Simulation summary

In2Al2BAs5 (Cm) was studied in HSE06@PBE, where its calculated direct band gap equals 1.048 eV.
ordered Cd0.25Hg0.75I2 (P-42m) was studied in PBE+D3(BJ), where its calculated direct band gap equals 1.234 eV.
ordered In0.8Al0.2P (Imm2) (at 6 GPa) was studied in PBE, where its calculated direct band gap equals 1.294 eV. When In0.8Al0.2P (P63mc) is measured, the band gap is 1.8 eV (nanostructure, 300 K, broad cathodoluminescence peak assigned to the shell).
trirutile magnesium ditantalate was studied in GLLB-SC, where its calculated direct band gap equals 5.321 eV. When it is measured, the band gap is 4.28 eV (absorption edge in optical transmission).
HfPtSe4 (P2/m) was studied in HSE06, where its calculated direct band gap equals 1.156 eV.
Within HSE06@PBE, calcium difluoride (P4_2/mnm) ((001)-plane biaxial strain: +3.6%) is found to have a calculated direct band gap of 8.833 eV. Measurements on unstrained CaF2 (Fm-3m) find a smallest direct gap of 12.1 eV (far-UV reflectance).
ordered AlP0.6As0.4 (R3m) was studied in PBE, where its calculated direct band gap equals 2.100 eV.
MgCdGa4O8 (F-43m) was studied in PBEsol, where its calculated direct band gap equals 2.074 eV.